orthorhombic Cs3KHf2O6 (space group Pmc2_1, orthorhombic) | r2SCAN | bulk modulus 46 GPa
monoclinic lanthanum(III) tungstate (space group C2/c, monoclinic) | r2SCAN | bulk modulus 63 GPa [measured: bulk modulus 63.4 GPa (powder, diamond-anvil-cell XRD to 6 GPa)]
hexagonal Mg2W3O8 (space group P6_3mc, hexagonal) | r2SCAN | bulk modulus 187 GPa
cubic ScHfPd6 (space group Fm-3m, cubic) | r2SCAN | bulk modulus 179 GPa
orthorhombic Cu3W2O9 (space group Pnma, orthorhombic) | r²SCAN+U | bulk modulus 54 GPa
rhombohedral Tl2Mo4O13 (space group R3, rhombohedral) | r²SCAN+U | bulk modulus 30 GPa
monoclinic Dy3Fe2B10 (space group P2/m, monoclinic) | r2SCAN | bulk modulus 185 GPa
monoclinic Hf3C2N (space group C2/m, monoclinic) | r2SCAN | bulk modulus 259 GPa
orthorhombic potassium hydroxide (space group Cmc2_1, orthorhombic) | r²SCAN+rVV10 | bulk modulus 33 GPa
orthorhombic InWO4 (space group Cmmm, orthorhombic) | r²SCAN+U | bulk modulus 214 GPa
orthorhombic NaSrLaZn3O6 (space group P2_12_12_1, orthorhombic) | r2SCAN | bulk modulus 93 GPa
orthorhombic YSc2O4 (space group Cmcm, orthorhombic) | r2SCAN | bulk modulus 184 GPa
orthorhombic CuZnVO4 (space group Imma, orthorhombic) | r²SCAN+U | bulk modulus 173 GPa
Nb2AlC MAX phase (space group P63/mmc) | r2SCAN | bulk modulus 186 GPa [measured: bulk modulus 165 GPa (polycrystal, ultrasonic speeds of sound)]
tetragonal CuBe7B2 (space group P4mm, tetragonal) | r2SCAN | bulk modulus 147 GPa
tetragonal ordered BeSe0.5S0.5 (space group P-4m2, tetragonal) | r2SCAN | bulk modulus 88 GPa
tetragonal FeNiSi4 (space group I4_1/amd, tetragonal) | r2SCAN | bulk modulus 188 GPa
tetragonal Ca2Y (space group I4/mmm, tetragonal) | PBEsol | bulk modulus 23 GPa
PbSn3Se4 (space group Pm) | r²SCAN+rVV10 | bulk modulus 32 GPa
Na2BaO (space group I4/mmm) | r2SCAN | bulk modulus 18 GPa
monoclinic Cd2InAlSb2Te2 (space group C2, monoclinic) | r²SCAN+rVV10 | bulk modulus 45 GPa
Sc2ZrTiN4 (space group R-3m) | r2SCAN | bulk modulus 242 GPa
MnHg2In4Pb2 (space group P2/m) | r2SCAN | bulk modulus 42 GPa
cubic NaBaN (space group P2_13, cubic) | r2SCAN | bulk modulus 43 GPa